{"compound": "monoclinic HfTi₅C₃N₃", "space_group": "Cm", "system": "+3.6% isotropic strain within the (100) plane", "method": "r2SCAN", "density of states within about 0.4 eV of the Fermi energy [states/eV per atom]": 0.313, "strain energy per atom [meV per atom]": 44.87, "average in-plane stress (tensile positive) [GPa]": 18.00}
{"compound": "monoclinic RuPtInSb", "space_group": "Cm", "system": "-1.2% isotropic strain within the (001) plane", "method": "PBE", "calculated Eg [eV]": 0.00}
{"compound": "hexagonal Cd₃BiNAs₂", "space_group": "P6̄m2", "system": "at a pressure of 4.5 GPa", "method": "PBE", "atomic volume [Å3/atom]": 25.6}
{"compound": "Cr2AlNbSe6", "space_group": "R3", "system": "+1.5% biaxial strain in the (0001) plane", "method": "PBEsol", "lattice strain perpendicular to the (0001) planes [%]": -1.562}
{"compound": "calcite-type cadmium(II) carbonate", "system": "+3% isotropic strain within the (0001) plane", "method": "PBEsol", "atomic volume [Å3/atom]": 11.6, "lab value": "unstrained CdCO3 (R-3c): volume 11.39 Å³/atom (diffraction)"}
{"compound": "tetragonal ordered Sn₁.₅Ge₀.₅C", "space_group": "I4̄m2", "system": "[110] axis strained uniaxially by +0.75%", "method": "PBE", "remark": "doubtful", "density of states within about 0.2 eV of the Fermi energy [states/eV per atom]": 0.115}
{"compound": "tetragonal Ba₃TiO₅", "space_group": "I4/mcm", "method": "LDA+U", "atomic volume [Å3/atom]": 16.6}
{"compound": "monoclinic Tl₂BiSbTe₄", "space_group": "C2/m", "method": "PET-OMat-S (machine-learned potential)", "bulk modulus [GPa]": 27}
{"compound": "trigonal Ni₂NBr", "space_group": "P3m1", "system": "at a pressure of 5 GPa", "method": "r2SCAN+rVV10", "calculated Eg [eV]": 0.00}
{"compound": "tetragonal dicalcium ruthenate", "space_group": "I4/mmm", "method": "PBE", "atomic volume [Å3/atom]": 12.8, "lab value": "Ca2RuO4 (Pbca): volume 12.69 Å³/atom (diffraction)"}
{"compound": "B1 lanthanum mononitride", "method": "WC", "atomic volume [Å3/atom]": 18.1, "lab value": "volume 18.62 Å³/atom (diffraction)"}
{"compound": "cubic ordered HgTe₀.₇₅Se₀.₂₅", "space_group": "P4̄3m", "method": "Stillinger-Weber (force field)", "bulk modulus [GPa]": 44}